DFT results

With r2SCAN+rVV10, we obtain for Sr2SnO4 (P21/c) (-0.8% uniaxial strain along [010]) a calculated bandgap energy of 3.00 eV. Experiment gives unstrained Sr2SnO4 (Cmce) an optical gap of 4.6 eV (roughly, at an unstated temperature, by optical absorption).

With HSE, we obtain for ZrTe (zirconium monotelluride) (P6<sub>3</sub>mc, No. 186) a calculated bandgap energy of 0.21 eV.

Calculations on FePdCu<sub>2</sub> (I-4m2, No. 119) (spin spiral with a rotation angle of 120°) with HSE yield a calculated bandgap energy of 0.00 eV.

Calculations on Sc<sub>2</sub>Hg<sub>3</sub>Sb<sub>4</sub> (P-43m, No. 215) with revTPSS yield a calculated bandgap energy of 0.40 eV.

Calculations on ErIrSi<sub>3</sub> (I4mm, No. 107) (-1.6% uniaxial deformation along [001]) with MGGAC yield a calculated bandgap energy of 0.00 eV.

With rev-vdW-DF2, we obtain for Hf<sub>3</sub>Ga<sub>3</sub>Al<sub>2</sub> (Pmmm, No. 47) a calculated bandgap energy of 0.00 eV.

With r²SCAN, we obtain for CaLaAu<sub>2</sub>Pb<sub>2</sub> (P-3m1, No. 164) a calculated bandgap energy of 0.00 eV.

With HSE12s, we obtain for Pb3O4 (P21/c) a calculated bandgap energy of 2.75 eV. As measured, Pb3O4 (P42/mbc) has a band gap of 2.1 eV (diffuse reflectance spectroscopy).

With HSE, we obtain for Ba<sub>2</sub>BiNbO<sub>6</sub> (R3, No. 146) a calculated bandgap energy of 4.00 eV. In the lab, Ba2BiNbO6 (double perovskite, R-3) shows a band gap of 2.8 eV (film, 300 K, UV-vis-NIR absorption).

With HSE, we obtain for orthorhombic perovskite bismuth indate (Pna2<sub>1</sub>, No. 33) (biaxial ε<sub>∥</sub> = +0.75%, (100) plane) a calculated bandgap energy of 4.18 eV.

Calculations on Mn<sub>2</sub>Ga<sub>5</sub> (P4/mbm, No. 127) (under 3 GPa pressure) with GGA-PBEsol yield a calculated bandgap energy of 0.00 eV.

With TASK, we obtain for CaZnSiGeN<sub>4</sub> (I-4, No. 82) (biaxial ε<sub>∥</sub> = -1%, (001) plane) a calculated bandgap energy of 3.57 eV.

With PBE0, we obtain for K<sub>2</sub>CdSiSe<sub>4</sub> (I-42m, No. 121) a calculated bandgap energy of 2.47 eV.

With AM05, we obtain for RbKZnSe (F-43m, No. 216) (fixed RbKZnTe cell) a calculated bandgap energy of 1.66 eV.

Calculations on Nb<sub>2</sub>ZnAl<sub>3</sub> (R-3m, No. 166) with HSE yield a calculated bandgap energy of 0.00 eV.

With mBEEF, we obtain for Sc<sub>2</sub>PAlO<sub>6</sub> (R3, No. 146) a calculated bandgap energy of 3.16 eV.

With HSE, we obtain for Zr<sub>2</sub>Ag<sub>2</sub>Tl<sub>3</sub>Sn (Fmmm, No. 69) a calculated bandgap energy of 0.00 eV.

Calculations on Mg<sub>3</sub>CdPbSeTe<sub>4</sub> (Cm, No. 8) (fixed Mg<sub>3</sub>CdHgSeTe<sub>4</sub> cell) with HSE yield a calculated bandgap energy of 2.10 eV.

With GGA-PBEsol, we obtain for SrPbF<sub>6</sub> (strontium hexafluoroplumbate(IV)) (R-3, No. 148) (fixed BaPbF<sub>6</sub> cell) a calculated bandgap energy of 3.05 eV.

Calculations on ZrSn<sub>2</sub>S<sub>4</sub>Se<sub>2</sub> (Cm, No. 8) ([010] axis strained by +2.4%, remaining dimensions unchanged) with HSE06+D3 yield a calculated bandgap energy of 1.38 eV.

Calculations on Sb (elemental antimony) (R-3m, No. 166) with rev-vdW-DF2 yield a calculated bandgap energy of 0.00 eV. In the lab, Sb (amorphous) shows a band gap of 0.1 eV.

With DFT-LDA, we obtain for CdSnSeTe (P3m1, No. 156) a calculated bandgap energy of 0.00 eV.

With MS2, we obtain for PdZnC4N4 (P42/mcm) (at 3 GPa) a calculated bandgap energy of 4.08 eV.

Calculations on InCu<sub>5</sub>Sn<sub>2</sub> (Pmm2, No. 25) with HSE yield a calculated bandgap energy of 0.00 eV.